First-principles data

Crystal; Space group; System; measured; Method; Remark; Result
AlBNP(11-20) surface; P3m1; slab thickness = 11.1 Å; -; MS2; -; electron affinity 3.25 eV
orthorhombic GeSe; -; two-dimensional crystal, 2L; GeSe (orthorhombic (GeS-type, Pnma)): ionisation energy 5.47 eV (photoemission); rev-vdW-DF2; -; ionization potential 4.72 eV
Al2InO6Sc; R3; neutral aluminum-site vacancy (site 2 of 2), 40-atom host supercell; -; MS2; -; "net spin moment of the cell 3 μB; largest spin moment on one atom 0.509 μB"
tetragonal PSn(100) surface; -; slab thickness = 11.5 Å; -; r2SCAN+D3(BJ); -; density of states within about 0.2 eV of the Fermi level 0.290 states/eV per atom
Al2O4Zn spinel; -; tin-for-aluminum substitution, 1/8 substitution; -; LDA; doubtful: it includes the strain energy of another functional's geometry; substitution energy 6.54 eV
CoCuSi2; -; (010) film, about 11 Å thick (on the ordered crystal's own axes), with Au for the outermost Cu; -; rev-vdW-DF2; -; density of states within about 0.2 eV of the Fermi level 0.534 states/eV per atom
As4In5P; Cm; antimony-for-arsenic substitution (site 1 of 4), 1/12 substitution; -; r2SCAN; -; computed gap between filled and empty levels 0.130 eV
Ge2HSi; -; two-dimensional crystal, Cl substituted for the outermost H atoms; -; HSE06; -; ionization potential 6.27 eV